Task: estimate the PBE result for O_i[0] in SnSi3 [P-4m2, No. 115] (32-atom host supercell).
Answer: computed largest eigenvalue gap in the neighborhood of the Fermi level 0.509 eV and computed HOMO-LUMO gap 0.509 eV

Experiment gives MnPt3 (Pm-3m) an ordered moment of 3.64 μB (Cu3Au type, for Mn).
Q: What does vdW-DF-cx give for Cu3Au-type MnPt3?
A: The N(E) within ~0.4 eV of EF is 0.825 states/eV per atom, the spin polarization ratio near the Fermi energy is 28.98 % and the maximum spin magnetic moment on a single atom is 3.871 Bohr magnetons.

Task: estimate the PBEsol result for Li3Ga2AlO6 [C2/m].
Answer: computed energy gap 4.5 eV

Task: estimate the r²SCAN result for a free-standing 2D crystal of Ge2SiH (outermost H replaced by Cl).
Answer: EA 5.0 eV

Q: What does PBE give for La2CoNi [R3m]?
A: The volume per atom is 26 A^3/atom.

Task: estimate the PBEsol result for a (100) slab of Ga2PAs [Pmn21, No. 31] (7.9 Å thick).
Answer: surface energy σ 0.8 J m⁻²

Task: estimate the PBEsol result for Ga4PN3 [P-43m, No. 215].
Answer: mixing enthalpy with respect to F-43m GaP and F-43m GaN 206.5 meV atom⁻¹

Q: What does PBE give for Fe3RuZn2Ge2 [I4mm]?
A: The computed energy gap is 0.0 eV.

Q: What does r²SCAN give for the (11-20) surface of TaN [P-6m2] (7.3 Å film)?
A: The N(E) within ~0.2 eV of EF is 0.486 states/eV per atom.

Task: estimate the optB88-vdW result for ScTaS6 [Pm, No. 6].
Answer: volume per atom 20 A^3/atom

Task: estimate the PET-OMat-S (machine-learned potential) result for a (101) slab of BaMn2P2 [I4/mmm, No. 139] (10.9 Å thick).
Answer: surface energy σ 1.1 J m⁻²

Q: What does PBEsol give for Mn3VIn2B4 [Cm]?
A: The volume per atom is 11 A^3/atom.

Task: estimate the r²SCAN result for V_O[0] (site 6 of 8) in SnSi2GeO8 [P1, No. 1] (vs. pure elements, 24 atoms/cell).
Answer: energy of formation 4.2 eV

In the lab, Ba2MgWO6 (Fm-3m) shows a = 8.134 Å (295 K, X-ray diffraction).
Task: estimate the PBE result for double perovskite barium magnesium tungstate [Fm-3m, No. 225].
Answer: cell length a 8.190 Å, calculated density 6.999 g/cm^3, average nearest-neighbor distance 2.158 Å and average distance d_avg from Ba to the 12 nearest atoms 2.897 Å

Q: What does PBE give for a (100) slab of β-NaFeO2-type zinc germanium nitride (11.0 Å thick)?
A: The surface energy σ is 1.5 J m⁻².

Task: estimate the PET-MAD-S 1.6+D3(BJ) (machine-learned potential) result for Cd3SSeTe [P3m1, No. 156].
Answer: volume per atom 29 A^3/atom

Q: What does PBE+D3(BJ) give for a sheet of 1T-TiSe2 [P-3m1] (3 layers)?
A: The energy of cleavage is 0.6 J m⁻².

Q: What does PBE0@PBE give for Cd_Zn in Sn2ZnO3 [P21/m, No. 11] (1 out of 4)?
A: The computed largest eigenvalue gap in the neighborhood of the Fermi level is 1.836 eV and the computed HOMO-LUMO gap is 1.836 eV.

Q: What does MACE-MPA-0 (machine-learned potential) give for Ag_Ni in CrB-type nickel monoboride (1 out of 12)?
A: The ΔE_sub is 3.2 eV.

Q: What does PET-OMAD-S (machine-learned potential) give for MgZnCd8Se10 [Pm, No. 6]?
A: The polycrystalline transverse sound velocity is 1.675 km s⁻¹ and the Debye characteristic temperature from elastic data is 186.4 K.

Task: estimate the r²SCAN+rVV10 result for a free-standing 2D crystal of GeSb2S2Te2 [R3m, No. 160] (1L).
Answer: harmonic mean of the directional hole effective masses 0.784 m₀

Task: estimate the WC result for V_Al[0] (next to 3 C and 2 O) in aluminum monoxycarbide [P-6m2, No. 187] (vs. pure elements, 32 atoms/cell) (remark: doubtful: it includes the strain energy of another functional's geometry).
Answer: energy of formation 5.8 eV

Q: What does r²SCAN give for a neutral C vacancy in calcite CaCO3 [R-3c] (30-atom cell, from the pure elements)?
A: The energy of formation is 7.0 eV.

Q: What does PBEsol give for V_In[0] (site 2 of 2) in Sc2In2AlN5 [R3m, No. 160] (vs. pure elements, 40 atoms/cell)?
A: The energy of formation is 4.5 eV.

Q: What does r²SCAN give for a thin film exposing the (110) face of Au5Ag (film thickness ~8 Å, {210}-oriented with respect to the parent cubic axes, Pt in place of the outermost Au) (remark: doubtful)?
A: The N(E) within ~0.2 eV of EF is 0.324 states/eV per atom.

Q: What does PBE give for V_S[0] in Pt3Bi2S2 [I213, No. 199] (vs. pure elements, 28 atoms/cell)?
A: The energy of formation is 1.6 eV.

Q: What does PBEsol give for Pd_Ag (site 2 of 3) in MgAg5Cd4 [P4/mmm, No. 123] (with 20% palladium)?
A: The N(E) within ~0.4 eV of EF is 0.286 states/eV per atom.

Task: estimate the PBE result for the (100) surface of Li3In [I4/mmm] (4.2 Å film).
Answer: N(E) within ~0.2 eV of EF 0.498 states/eV per atom

Task: estimate the PBE result for Cd_Fe in ScBi2FeO6 [R3, No. 146] (1 out of 4).
Answer: total magnetization of the cell 14 Bohr magnetons and maximum spin magnetic moment on a single atom 3.701 Bohr magnetons

Task: estimate the PBE result for Ga_i[0] in GaAl4Sb5 [Cm, No. 8] (vs. pure elements, 30 atoms/cell) (remark: doubtful).
Answer: energy of formation 1.4 eV

Task: estimate the PET-OMAD-S (machine-learned potential) result for Ta4NbC5 [C2/m, No. 12].
Answer: volume per atom 11 A^3/atom

Task: estimate the PBE+D3 result for SiGe3As4O2 [P1, No. 1].
Answer: harmonic mean of the directional hole effective masses 0.377 m₀ and mixing enthalpy with respect to Cmc21 Si2As2O and Cmc21 Ge2As2O -4.299 meV atom⁻¹